Calculated properties

the study of doping limits (r²SCAN, against HSE06's band edges) run on CaBiMgTaO6 (Pc) finished: p-type doping limit above the VBM = 1.21 eV, EC − EF at the n-type doping limit = 2.48 eV
DFT (r2SCAN) run on AgIn3As2S2 (P-4m2) finished: optical dielectric constant calculated with r2SCAN = 10.41
r²SCAN+rVV10 run on Sc4AuGa3 (Pm), (210) surface finished: surface energy γ = 1.37 J/m²
hybrid DFT (HSE06) run on PdZrF6 (R-3) finished: computed band-gap energy = 4.36 eV
r²SCAN+rVV10 run on HfSnO4 (I41/a) finished: theoretical density = 8.91 g/cm3, ΔE vs. competing phases = 80 meV per atom, crystal binding energy relative to isolated atoms = 6.42 eV/atom
DFT (r2SCAN) run on SrCd2Cl6 (Pbcn) finished: formation enthalpy = -1.85 eV/atom
the study of a defect (r²SCAN, against HSE06's band edges) run on Cd3BeS4 (I-42m), Sb_Cd center finished: defect formation energy E_f (EF at midgap, most favorable chemical potentials) = 1.08 eV, defect formation energy E_f (most stable site, EF at mid-gap, growth conditions favoring the defect) = 1.08 eV
hybrid DFT (HSE06) run on TmAuMo2O8 (Pmmn) finished: theoretical density = 5.25 g/cm3, ΔE vs. competing phases = 64 meV per atom
RPBE run on Fe3Pd (110) surface (Fm-3m) finished: ΔE_O (RPBE) = -0.628 eV
r²SCAN+rVV10 run on alpha-ZnC2O4·2H2O finished: theoretical density = 2.72 g/cm3, ΔE vs. competing phases = 35 meV per atom, crystal binding energy relative to isolated atoms = 4.57 eV/atom
DFT (r2SCAN) run on AgZnGaTe3 (010) surface (Cm) finished: ionization potential (IP) = 5.33 eV
r²SCAN+rVV10 run on Cd8Zn23CoTe32 (P-42m) finished: total magnetic moment per atom = 0.00 μB/atom
DFT (r2SCAN) run on Sc5In (Cmmm) finished: bulk modulus = 62 GPa
r²SCAN+rVV10 run on Cs2Pt3Se4 (Fmmm) finished: mean atomic volume = 28.5 A^3/atom
hybrid DFT (HSE06) run on MgZr(BO3)2 (R-3) finished: computed minimum direct energy gap = 6.20 eV
r²SCAN+rVV10 run on nickel phosphorus triselenide (C2/m) finished: exfoliation energy = 18.1 meV/Å², exfoliation energy E_exf (dispersion term omitted) = 3.38 meV/Å²
DFT (r2SCAN) run on LiTiSi2O6 (C2/c), neutral O vacancy finished: change in total cell magnetization due to one vacancy = 0.00 μB
DFT (r2SCAN) run on BaCa2(AsO4)2 (R-3) finished: shear modulus = 38 GPa, Young's modulus E = 99 GPa
the study of doping limits (r²SCAN+rVV10, against HSE06's band edges) run on Cd2Sn2Sb3P (C2) finished: EC − EF at the n-type doping limit = -0.36 eV, p-type doping limit above the VBM = -0.14 eV
RPBE run on Hf3SiN2 (10-10) surface (P63/mmc) (remark: on (10−10), next to Hf, N and Si) finished: RPBE energy barrier for dissociative chemisorption of N2(g) = 1.17 eV
RPBE against the same structure relaxed again run on cubic titanium trialuminide, compare: structure finished: RPBE energy above the lower-energy polymorph in the attempt's report = 34 meV per atom
r²SCAN+rVV10 run on scheelite-type barium molybdate finished: theoretical density = 4.99 g/cm3, ΔE vs. competing phases = -90 meV per atom, crystal binding energy relative to isolated atoms = 6.04 eV/atom [observed: density 4.975 g/cm³ (298 K)]
py-sc-fermi, on r²SCAN's energies with HSE06's band edges run on MgCdTeS (P3m1) finished: common logarithm of the number of mobile holes per cubic centimetre at 300 K = 18.2
DFT (r2SCAN) run on TiNbCu (P4/nmm) finished: bulk modulus = 148 GPa
hybrid DFT (HSE06) run on Y3SbO7 (Cmcm) finished: HSE06 conduction-band complexity factor = 0.9, smallest principal electron effective mass (HSE06) = 0.54 m0, me* (HSE06, heaviest direction) = 0.59 m0, minimum same-k energy spacing from the lowest conduction band to the next near the conduction band minimum in HSE06 = 1.52 eV, assured Fermi surface complexity factor for electrons from HSE06 = 0.9, assured m*_DOS,e (HSE06) = 0.55 m0
DFT (r2SCAN) run on Sm3GaS6 (010) surface (Pnnm) finished: surface energy γ = 0.71 J/m²
DFT (r2SCAN) run on MnCoAl2 (P4/mmm) finished: bulk modulus = 118 GPa
DFT (r2SCAN) run on TaSn (110) surface (P213) finished: surface energy γ = 1.46 J/m²
r²SCAN+U+rVV10 run on CaNi4O8 (R-3m) finished: bulk modulus = 110 GPa
DFT (r2SCAN) run on VMnCoGa (F-43m) finished: largest atomic magnetic moment = 2.23 μB, magnetization = 0.00 T, unsigned degree of spin polarisation at EF = 95 % [observed: VMnCoGa (alloy, Fm-3m): saturation moment per atom 0.0925 μB (5 K, magnetization)]
r²SCAN+rVV10 run on lanthanum metaphosphate (C2221) finished: formation enthalpy = -2.76 eV/atom
the study of adsorption in HSE06 (starting from r²SCAN's structures) run on AgPSe (Pnma), (100) surface finished: oxygen adsorption energy calculated with the HSE06 hybrid functional = 0.78 eV, sulfur adsorption energy calculated with the HSE06 hybrid functional = 0.59 eV, E_ads(O) − E_ads(S) (HSE06) = 0.19 eV